DFT results

When TaTi2C2N [P-3m1] is calculated with PET-OMat-S (machine-learned potential), the bulk modulus B_0 is 265 GPa.

We ran DFT-r2SCAN on vanadium [Im-3m] (+1.5% [001] uniaxial strain, lateral dimensions fixed) (remark: doubtful) and found that its electrical resistivity at 300 K is 31.8 μΩ-cm. When unstrained V (Im-3m) is measured, the resistivity is 19.6 μΩ cm (electrical conductivity).

When Nb2C [P-3m1] is calculated with PBE+rVV10L, the mean density of states in a window of roughly ±0.2 eV centred on E_F is 0.451 states/eV per atom and the mean Fermi speed is 3.046 10⁵ m/s.

We ran MS2 on LiCdN [F-43m] (fixed LiZnN cell) and found that its computed E_gap is 0.00 eV.

When Be3ZnSe4 [P-43m] is calculated with PBEsol+D3(BJ) (remark: doubtful: it includes the strain energy of another functional's geometry), the mixing enthalpy with respect to F-43m ZnSe and F-43m BeSe is 6.365 meV/atom.

When CaF2 [Fm-3m] is calculated with DFT-PBE, the mean atomic volume is 14.0 Å^3/atom. In experiments on it, the volume is 13.50 Å³/atom (100 K, diffraction).

We ran PET-OMAD-S (machine-learned potential) on GaAl3As4 [R3m] (remark: without LO-TO splitting) and found that its ω_max(Γ) is 372 cm-1.

We ran DFT-PBEsol on SrMg2As2 [P-3m1] and found that its density ρ is 3.860 g/cm^3, its mean NN distance is 2.770 angstrom, its length of lattice vector a is 4.400 angstrom, its c-axis lattice parameter is 7.340 angstrom and its average distance from the Mg site to its 4 nearest neighbors is 2.681 angstrom.

When ZrTiN2 [P-6m2] is calculated with DFT-PBEsol, the mean atomic volume is 10.6 Å^3/atom.

We ran DFT-r2SCAN on BeZnS2 [P-4m2] (+0.5% [100] uniaxial strain) and found that its mean atomic volume is 16.9 Å^3/atom.

We ran PET-OMAD-S (machine-learned potential) on Y3TiN4 [Pm-3m] and found that its Debye temperature Θ_D from the average sound velocity is 678.1 K.

We ran DFT-PBEsol on HfTiCN [P4/mmm] and found that its C13 is 105.8 GPa, its C33 is 559.9 GPa, its C44 is 173.3 GPa, its direction-averaged Drude plasma frequency is 5.937 eV, its ω_p (basal plane) is 5.856 eV and its c-axis unscreened plasma energy is 6.098 eV.

When alpha-lithium aluminate [R-3m] (-4.5% [0001] uniaxial strain, lateral dimensions fixed) is calculated with PET-OMat-S (machine-learned potential), the E(ε) − E(0) is 13.85 meV/atom and the uniaxial normal stress (compression negative) is -12.66 GPa.

When fluorite-type AuGa2 is calculated with DFT-PBEsol (remark: without LO-TO splitting), the ω_max(Γ) is 150 cm-1.

We ran GW (G₀W₀@PBE) on 3C-silicon carbide [F-43m] (at 10 GPa) and found that its computed E_gap is 2.20 eV. Experiment gives SiC (β (cubic, diamond-type), F-43m) at ambient pressure a band gap of 2.2 eV.

When rock-salt NaCl [Fm-3m] (-1.6% uniaxial strain along [110]) is calculated with PBE+D3(BJ), the mean atomic volume is 21.9 Å^3/atom. Measurements on unstrained NaCl (Fm-3m) find a volume of 21.99 Å³/atom (293 K, diffraction).

When AlZrC2 [R-3m] is calculated with DFT-r2SCAN, the basal-plane resistivity scaling figure of merit (ρ_0λ) is 7.531 10⁻¹⁶ Ω m² and the c-axis resistivity scaling figure of merit (ρ_0λ) is 9.016 10⁻¹⁶ Ω m².

When CsCl-type ruthenium monosilicide (+1.5% [110] uniaxial strain, lateral dimensions fixed) is calculated with DFT-PBE (remark: doubtful), the mean density of states in a window of roughly ±0.2 eV centred on E_F is 0.140 states/eV per atom.

We ran RPBE on AuAg2Sb [P3m1] (remark: doubtful) and found that its mean Fermi speed is 10.47 10⁵ m/s.

When germanium dioxide [I41/amd] is calculated with DFT-PBEsol, the minimum optical phonon frequency ω_min at the Γ point (imaginary modes negative) is 191.4 cm-1, the average high-frequency dielectric constant is 4.038, the mean κ_lat (T = 300 K) is 31.29 W/(m·K), the basal-plane (⊥ c) lattice thermal conductivity at T = 300 K is 32.44 W/(m·K), the Tr(κ_L)/3 at 300 K with zero isotopic mass variance is 32.24 W/(m·K) and the n_∞ (orientational average) is 2.010. Experimentally, GeO2 (P42/mnm) has an electronic permittivity of 4.1 (in the basal plane) and a thermal conductivity of 52.9 W/(m K) (film, 1100 nm, along c, 300 K, time-domain thermoreflectance). Experimentally, GeO2 (amorphous) has a refractive index of 1.606 (fused).

When NbCo2Ga [P4/mmm] is calculated with MACE-MPA-0 (machine-learned potential) (remark: without LO-TO splitting), the ω_max(Γ) is 216 cm-1.

When ZrWC2 [P-6m2] is calculated with DFT (LDA), the mean density of states in a window of roughly ±0.2 eV centred on E_F is 0.178 states/eV per atom and the mean Fermi speed is 5.090 10⁵ m/s.

When Li2RhAl [F-43m] is calculated with DFT-PBEsol (remark: without LO-TO splitting), the ω_max(Γ) is 454 cm-1.

When AlBN2 [P3m1] (-2.25% [1-100] uniaxial strain) is calculated with DFT-PBEsol, the m_e* is 0.49 m_e.

When rock salt indium monotelluride (at 8 GPa) is calculated with DFT-PBEsol, the mean atomic volume is 25.9 Å^3/atom. Experiment gives InTe (Fm-3m) at ambient pressure a volume of 29.22 Å³/atom (diffraction).

When cubic magnesium silicide (under biaxial strain of -1% in the (110) plane) is calculated with DFT (LDA), the mean atomic volume is 20.1 Å^3/atom. Measurements on unstrained Mg2Si (Fm-3m) find a volume of 21.22 Å³/atom (diffraction).

When magnesium oxide (shear strain of +2.25% between the [001] and [110] directions) is calculated with DFT-PBEsol, the longitudinal wave velocity of the polycrystalline aggregate is 9.521 km s⁻¹, the v_t (polycrystal) is 5.909 km s⁻¹ and the Debye temperature Θ_D from the average sound velocity is 920.0 K. As measured, unstrained MgO (Fm-3m) has a longitudinal speed of sound of 9.5 km/s (298 K), a transverse speed of sound of 5.963 km/s (polycrystal, 308 K, ultrasonic interferometry) and a Debye temperature of 945 K (300 K, from elastic constants).

We ran vdW-DF-cx on HfTi2NbN4 [P-6m2] and found that its mean atomic volume is 10.2 Å^3/atom.

When Hf2CuAl [Fm-3m] is calculated with PET-MAD-S 1.6 (machine-learned potential), the mean atomic volume is 17.6 Å^3/atom.

We ran GFN1-xTB (tight binding) on titanium nitride (+3.6% [001] uniaxial strain) and found that its E(ε) − E(0) is 9.855 meV/atom and its uniaxial normal stress (compression negative) is 8.406 GPa.

When fluorite cadmium fluoride [Fm-3m] (at 3 GPa) is calculated with WC, the hole effective mass (harmonic mean over directions) is 2.777 m_e.

When cubic perovskite potassium magnesium hydride is calculated with DFT-PBE, the m_e* is 0.36 m_e.